Computed values

We ran r2SCAN on Ti7Si3 in I4 and found that its volume per atom is 15.7 A^3/atom. When Mg₂Pd₆Ag in P4₂/mnm is calculated with r2SCAN, the volume per atom is 15.4 A^3/atom. We ran r2SCAN+rVV10 on WS4 in Ama2 and found that its volume per atom is 29.3 A^3/atom. We ran r2SCAN on ZnAlN in Pm and found that its volume per atom is 12.1 A^3/atom. When Ga₃SbAs₂ in P4₂/mmc is calculated with r2SCAN+rVV10, the volume per atom is 24.6 A^3/atom. When Gd2S3-type Y2O3 in Pnma is calculated with r2SCANh, the volume per atom is 12.7 A^3/atom. As measured, Y2O3 (Ia-3) has a volume of 14.87 Å³/atom (diffraction). When NiPdCu in I4mm is calculated with r2SCAN, the volume per atom is 12.4 A^3/atom. When Sr₂CuFeN₂ in P4₂/mnm is calculated with r2SCAN, the volume per atom is 17.6 A^3/atom. We ran r2SCAN on Ge2N in P-1 and found that its volume per atom is 17.2 A^3/atom. We ran r2SCAN+U on TaV₂O₆ in Pc and found that its volume per atom is 10.6 A^3/atom. When WReB₂ in I4₁md is calculated with r2SCAN, the volume per atom is 10.2 A^3/atom. We ran r2SCAN on Mo₂N₃ in P6̄2m and found that its volume per atom is 11.0 A^3/atom. We ran r2SCAN+rVV10 on HfP in P6₃/mmc and found that its volume per atom is 18.2 A^3/atom. When BiPtAlSe₄ in C2/m is calculated with r2SCAN+rVV10, the volume per atom is 22.3 A^3/atom. We ran r2SCAN on CuWO₃ in C2/m and found that its volume per atom is 12.9 A^3/atom. When Zr3PbC2 in P63/mmc (no spin) is calculated with r2SCAN, the volume per atom is 16.8 A^3/atom. We ran r2SCAN on Mn₃B₄ in Immm and found that its volume per atom is 8.1 A^3/atom. In experiments on Mn3B4 (Immm), the volume is 8.24 Å³/atom (diffraction). When BaCr₂Te₄ in Pnma is calculated with r2SCAN, the volume per atom is 28.9 A^3/atom. When Ni₁₈O₁₇(OH)₂ in R3̄m is calculated with r2SCAN+U+rVV10, the volume per atom is 8.8 A^3/atom. We ran r2SCAN+U+rVV10 on Cs₃MnCl₅ in I4/mcm and found that its volume per atom is 33.8 A^3/atom. When FeHfZrS₅ in P2₁/m is calculated with r2SCAN+rVV10, the volume per atom is 22.3 A^3/atom. When Cd₂Sn₇ in P4̄3m is calculated with r2SCAN+rVV10, the volume per atom is 32.5 A^3/atom. When VGa in P4/mmm is calculated with r2SCAN, the volume per atom is 14.4 A^3/atom. We ran r2SCAN+rVV10 on AgBiRuO₄ in P1 and found that its volume per atom is 13.2 A^3/atom. When VO in P6₃/mmc is calculated with HSE06, the volume per atom is 10.0 A^3/atom. When VO (Fm-3m) is measured, the volume is 8.57 Å³/atom (diffraction). When Ca2TiSe4 in P1 is calculated with r2SCAN, the volume per atom is 25.5 A^3/atom. When ilmenite-type NaNbO₃ is calculated with r2SCAN, the volume per atom is 12.8 A^3/atom. When it is measured, the volume is 12.83 Å³/atom (diffraction). We ran r2SCAN on Sr₂TiVN₄ in P4mm and found that its volume per atom is 14.2 A^3/atom. We ran r2SCAN+rVV10 on LaNbSe₄ in P2/c and found that its volume per atom is 26.6 A^3/atom. When TiCd2 in P6/mmm is calculated with optB86b-vdW, the volume per atom is 19.1 A^3/atom. We ran r2SCAN on Li8LuScTi4Te13 in P3m1 and found that its volume per atom is 24.9 A^3/atom. We ran PBEsol on VCo₄H₅ in I4/m and found that its volume per atom is 6.2 A^3/atom.